Simulation summary

With hybrid DFT (HSE06), we obtain for cubic Cs₂MnSnCl₆ (#225) a largest atomic moment of 4.50 μB, a magnetisation of 0.00 T and a lead of parallel spins over the best other order of -4 meV per magnetic atom.
Calculations on Ni2WO6 (P-3) with r²SCAN+U yield a volume of 13.1 Å³/atom.
Calculations on trigonal In₂VTe₄ (#164) with r²SCAN+rVV10 yield a shear modulus of 16 GPa and a Young's modulus of 40 GPa.
Calculations on rhombohedral Li₃MnBiTe (#166) with r²SCAN+rVV10 yield a volume of 23.5 Å³/atom.
With hybrid DFT (HSE06), we obtain for rhombohedral BiUO₄ (#166) (remark: with spin-orbit coupling) an energy above competing phases of 49 meV/atom.
Calculations on Y6Ni2Ag (Immm) with DFT (r2SCAN) yield a net moment of 0.00 μB/atom.
Calculations on orthorhombic CuTiO₂ (#25) with r²SCAN+U yield a net moment of 0.00 μB/atom.
With DFT (r2SCAN), we obtain for orthorhombic Pa₂GaAs (#63) a volume of 23.7 Å³/atom.
Calculations on ZnBeO2 (P42/mmc) with r²SCAN+rVV10 yield an energy of formation of -1.82 eV/atom.
With DFT (r2SCAN), we obtain for monoclinic SrCa₂In₂N₄ (#12) a density of 4.91 g/cm³, an energy above competing phases of 76 meV/atom, a cohesive energy of 3.97 eV/atom and a states at Fermi level of 0.13 per eV per atom.
With r²SCAN+rVV10, we obtain for HfTiS6 (P-1) an energy of formation of -1.28 eV/atom.
Calculations on orthorhombic Y₃Rh₂Ge (#62) with DFT (r2SCAN) yield an energy of formation of -0.84 eV/atom.
Calculations on Mn2HfTe4 (P2/m) with r²SCAN+rVV10 yield a shear modulus of 29 GPa and a Young's modulus of 72 GPa.
With DFT (r2SCAN), we obtain for monoclinic Lu₃CuO₅ (#11) a density of 8.61 g/cm³, an energy above competing phases of 105 meV/atom and a cohesive energy of 6.65 eV/atom.
Calculations on monoclinic Zn₂GeN₂ (#12) with DFT (r2SCAN) yield an energy of formation of -0.20 eV/atom.
With DFT (r2SCAN), we obtain for tetragonal Cr₂NiIn (#99) an energy of formation of 0.07 eV/atom.
Calculations on the (11-22) surface of HfNbMn3Fe (P63mc) with DFT (r2SCAN) yield a surface energy of 2.23 J/m2.
With DFT (r2SCAN), we obtain for orthorhombic KAg(NO₃)F (#19) a volume of 15.1 Å³/atom.
With DFT (r2SCAN), we obtain for trigonal ZrNbFe₃Ga (#164) a net moment of 0.00 μB/atom.
With hybrid DFT (HSE06), we obtain for rhombohedral ZnMoN₂ (#160) a calculated least direct gap of 2.73 eV.
With r²SCAN+rVV10, we obtain for orthorhombic WP₄ (#26) (no spin) an energy of formation of -0.15 eV/atom.
Calculations on TaCoB2 (Pnma) with DFT (r2SCAN) yield an energy of formation of -0.61 eV/atom.
Calculations on CoBi3 (P2/c) (no spin) with r²SCAN+rVV10 yield a volume of 27.6 Å³/atom.
With hybrid DFT (HSE06), we obtain for As16O41 (C2) a calculated least direct gap of 3.10 eV and a calculated band gap with spin-orbit coupling of 3.07 eV.
With r²SCAN+rVV10, we obtain for tetragonal Cs₅InTe₄ (#111) a calculated least direct gap of 1.66 eV.
Calculations on cubic GeS₂(110) (#227) with DFT (r2SCAN) yield a surface energy of 0.29 J/m2.
Calculations on MgVO2 (Fd-3m) with hybrid DFT (HSE06) yield a calculated least direct gap of 3.12 eV.
Calculations on the (110) surface of MnFe2F8 (Cmmm) with r²SCAN+U yield a surface energy of 0.42 J/m2.
With DFT (r2SCAN), we obtain for cubic Mn₃GaC (#221) an energy of formation of -0.16 eV/atom.
Calculations on monoclinic Al₂IrO₅ (#14) with DFT (r2SCAN) (remark: the magnetic order is undecided) yield a largest atomic moment of 0.13 μB, a magnetisation of 0.03 T, a size of the spin polarisation at Fermi level of 3 % and a lead of parallel spins over the best other order of 0.0 meV per magnetic atom.
As measured, Fe4N (Pm-3m) has a Young's modulus of 159 GPa (powder, nanoindentation). With DFT (PBEsol), we obtain for tetragonal Fe₄N (#139) a shear modulus of 79 GPa and a Young's modulus of 209 GPa.
In the lab, Fe2O3 (α, corundum, R-3c) shows an ordered moment of 5 μB (for Fe, approximate, neutron diffraction). In the lab, Fe2O3 (γ (maghemite)) shows a saturation magnetisation of 0.503 T (0 K). With hybrid DFT (HSE06), we obtain for Fe2O3 (I212121) a largest atomic moment of 4.00 μB, a magnetisation of 0.54 T and a lead of parallel spins over the best other order of -266 meV per magnetic atom.